Computed values

crystal, symmetry, case, method, remark, result, experimental value
GeSiO₄, "F4̄3m, no. 216", in the SnSiO₄ lattice, LDA, -, electron effective mass 0.36 m0, -
WNI, -, 2D sheet, PBE, -, DOS within ~0.2 eV of EF 0.606 states/eV per atom, -
thortveitite-type cadmium pyrovanadate, -, -, r²SCAN, -, calculated minimum direct band gap 3.095 eV, -
CeZnCuO₄, "I4mm, no. 107", in the CeCdCuO₄ lattice, r²SCAN, -, calculated bandgap energy 0.00 eV, -
Na₂AuNbO₄, "P6̄m2, no. 187", -, PBEsol, "doubtful: the k-mesh, or the interpolation on it, may be too coarse", DOS within ~0.2 eV of EF 0.158 states/eV per atom, -
Ni₅Ge₂Al₃, "P4/mmm, no. 123", -, PBE, -, volume per atom 12.5 Å³ per atom, -
hcp Nb, P63/mmc, -, ADP (force field), doubtful: it relaxed to a cell whose proportions differ from the given one's by over 8%, volume per atom 17.2 Å³ per atom, Nb (Im-3m): volume 18.56 Å³/atom (diffraction)
Mg6AuSb, Amm2, -, PBEsol, doubtful, DOS within ~0.2 eV of EF 0.349 states/eV per atom, -